| formula | space group | system | theory | volume per atom [Å³ per atom] | measured |
|---|---|---|---|---|---|
| InGa3Te3Se | #156 | -1.5% biaxial strain in the (0001) plane | HSE06+D3 | 30 | - |
| CsNaOsO4 | #82 | - | GGA-PBEsol | 23 | - |
| Ti2SnSSe5 | P3m1 | - | rVV10 | 24 | - |
| B11 TiAu | P4/nmm | - | PET-OMat-S (machine-learned potential) | 17 | TiAu (Pm-3m): volume = 17.23 Å³/atom (diffraction) |
| rock-salt GaP | Fm-3m | - | MACE-MPA-0 (machine-learned potential) | 17 | GaP (F-43m): volume = 20.24 Å³/atom (diffraction) |
| PtPd5 | #187 | - | EAM (force field) | 15 | - |
| MgTiF6 | #225 | - | r²SCAN | 14 | - |
| Zn3S2Te | I-4m2 | - | GGA-PBEsol | 22 | - |
| Al2Ga2PAs3 | #25 | - | GFN1-xTB (tight binding) | 23 | - |
| Ba2Sn3O8 | #12 | +0.75% biaxial strain in the (001) plane | SevenNet-l3i5 (machine-learned potential) | 17 | - |
| NbAsS | Immm | -3% uniaxial strain along [001] | HSE | 17 | - |
| La4TeSe3At4 | #8 | - | SCAN+rVV10 | 40 | - |
| Mg5Se2Te3 | #119 | - | r2SCAN+D4 | 30 | - |
| In5N2As3 | #44 | - | GGA-PBEsol | 22 | - |
| BaNiRhGe2 | #119 | - | GGA-PBEsol | 20 | - |
| Al4As3Sb | Pmm2 | +1% biaxial strain in the (001) plane | MS1 | 25 | - |
| ZrMoP | #189 | - | r²SCAN | 16 | - |
| Cu2ZnSiSSe3 | #8 | -0.8% biaxial strain in the (001) plane | HSE | 21 | - |
| NbV2Pd3 | #123 | - | rVV10 | 15 | - |
| Rb2Na2TiTe4 | C222 | - | r²SCAN | 42 | - |
| In3GaAsPSb2 | #8 | - | DFT-LDA | 28 | - |
| Y2AlN3 | #71 | +2.4% biaxial strain in the (010) plane | GGA-PBEsol | 13 | - |
| Ga2Al2BP5 | #160 | - | r2SCAN-L | 19 | - |
| Al5As4Sb | #160 | - | GFN1-xTB (tight binding) | 22 | - |